compound  space group  case  theory  remark  average electron effective mass [m_e]  measured
TiSn₃S₇Te  R3m, #160  -  GLLB-SC  -  0.67  -
Na₄SnO₄  P-1, #2  [001] axis strained uniaxially by +2%  DFT (PBE)  -  0.39  -
SrHfO₃  P6₃/mmc, #194  in the SrTiO₃ lattice  RPBE  -  0.49  -
ordered Mg₀.₅Zn₀.₅Cl₂  P-4m2, #115  +2% uniaxial deformation along [110], cell otherwise fixed  DFT (LDA)  -  0.41  -
K6ZnTe4  P63mc  +2% biaxial strain in the (0001) plane, other dimensions held  DFT (PBE)  -  0.26  -
TlRbPb2I6  P4/mmm  -  DFT (r2SCAN)  -  0.18  -
Sc₂InN₃  Immm, #71  [100] axis strained uniaxially by -3.6%  DFT (r2SCAN)  -  0.43  -
K₄PbTe₃  I4/mcm, #140  -  DFT (PBEsol)  -  0.13  -
GaPO₄  Pnma, #62  in the InPO₄ lattice  DFT (LDA)  -  0.41  -
cubic SrTiO3  Pm-3m  +1.5% biaxial strain in the (001) plane  DFT (LDA)  -  0.54  SrTiO3 (Pm-3m): electron mass 1.8 mₑ (roughly, a density-of-states mass, at light doping, below 9 K, from the electronic specific heat, on Nb-doped single crystals)
BiAlO₃  R3m, #160  (0001) in-plane biaxial strain of -1.5%  mBJ  -  0.35  -
Mg₂HfZrO₆  P4/mmm, #123  -  DFT (PBEsol)  -  0.24  -
HgSiO3  C2/m  -  mBJ  -  0.36  -
ordered Sn₀.₀₆₂₅Ge₀.₀₆₂₅Si₀.₈₇₅  P-42m, #111  -  DFT (PBE)  -  0.27  -
Sn₅ZnO₆  Pmm2, #25  +2% uniaxial deformation along [010], cell otherwise fixed  PBE+D3(BJ)  -  0.45  -
ordered Na₀.₅Li₀.₅S  P3m1, #156  -  DFT (r2SCAN)  -  0.52  -
InGaAl₂Sb₄  Pmm2, #25  -  DFT (LDA)  -  0.12  -
PbSiO₄  C222₁, #20  -  DFT (PBE)  -  0.80  -
CsCNS  Pnma, #62  (001) in-plane biaxial strain of +1%  DFT (r2SCAN)  -  0.85  -
ordered SrS₀.₂₅Se₀.₇₅  R-3m, #166  [11-20] axis strained uniaxially by -0.5%  DFT (PBE)  doubtful  0.40  -
ordered W₀.₅Mo₀.₅Te₂  P-6m2, #187  -  DFT (LDA)  -  0.46  -
10H-SiC  P3m1, #156  +2% uniaxial deformation along [0001], cell otherwise fixed  GFN1-xTB (tight binding)  -  0.60  unstrained SiC (α, P63mc): electron mass 0.62 m_e (weighted average over directions)
CuBiSbCl  P3m1  at 2 GPa  PBE+D3(BJ)  doubtful: the gap is so narrow that the bands may be inverted  0.47  -
BN  Fmm2  -3% uniaxial strain along [010]  rev-vdW-DF2  -  0.46  -
AgCu₂I₃  I-4m2, #119  -  GFN1-xTB (tight binding)  -  0.22  -
InGaAl₂N₄  P3m1, #156  -  revPBE  -  0.18  -
In₂GaAlS₆  P-6m2, #187  at p = 0.5 GPa  LAK  -  0.21  -
ordered Sc₀.₈₇₅In₀.₁₂₅N  C2/m, #12  -  DFT (PBE)  -  0.29  -
Cu₂PbGeS₄  I-4, #82  -  DFT (PBEsol)  -  0.43  -
MgSn₂O₃  -  sheet, +2% uniaxial strain along the shortest lattice vector  DFT (PBE)  -  0.89  -
CuAu-ordered AlGaN2  P-4m2  -  DFT (PBE)  -  0.24  -
La₃Ti₂N₃O₄  I-4m2, #119  (001) in-plane biaxial strain of -3%  DFT (PBEsol)  -  0.39  -